Simulation summary

[an independent-particle absorption spectrum (r²SCAN+rVV10, shifted to HSE06's gap)] F5RbSbTl (No. 8), gap: HSE06, wavelength: 589, thickness: 500: Abbe number = 33.4
[DFT-r2SCAN] Pt2SrZn3 (No. 191): bulk modulus = 104 GPa
[DFT-r2SCAN] Ag3Sb (No. 63): net moment = 0.00 μB per atom
[r²SCAN+U] LiMn2O4 (No. 74): calculated band gap = 0.80 eV [experiment: LiMn2O4 (Fd-3m): band gap 1.2 eV]
[DFT-HSE06] FeH5LiTh (No. 20): calculated band gap = 1.21 eV
[DFT-r2SCAN] KNaS2 (No. 194): calculated band gap = 1.52 eV
[DFT-r2SCAN] PRu2Si (No. 4), no spin: energy of formation = -0.51 eV per atom
[r²SCAN+U] CaGe2MnO6 (No. 15): density = 4.49 g/cm³, energy above competing phases = -15 meV/atom
[DFT-r2SCAN] O6SiSrTe (No. 149): energy above competing phases = 9 meV/atom
[PBEsol+DMFT at 600 K with a fixed double counting, paramagnetic] Mn6Sn6Zr (No. 191), double counting: fixed, kelvin: 600: paramagnet's gap by DMFT = 0.0 eV, paramagnet's largest lasting local moment along one axis by DMFT = 3.0 μB, largest instantaneous local moment along one axis by DMFT = 3.31 μB
[r²SCAN+rVV10] Cl6MoRbV (No. 156): volume = 27.8 Å³ per atom
[r²SCAN+rVV10] Ba3Cl2O2 (No. 62): volume = 30.1 Å³ per atom
[r²SCAN+rVV10] CrFLiO3 (No. 186): density = 3.06 g/cm³, energy above competing phases = 73 meV/atom, cohesive energy = 4.60 eV/atom
[r²SCAN+rVV10] GeH3Rb (No. 160): volume = 17.4 Å³ per atom
[DFT-r2SCAN] Ag2In (No. 62), no spin: density = 9.69 g/cm³, cohesive energy = 2.75 eV/atom, states at Fermi level = 0.28 per eV per atom
[r²SCAN+U] F6FeLiRb2 (No. 225): largest atomic moment = 4.10 μB, magnetisation = 0.00 T, lead of parallel spins over the best other order = -1 meV per magnetic atom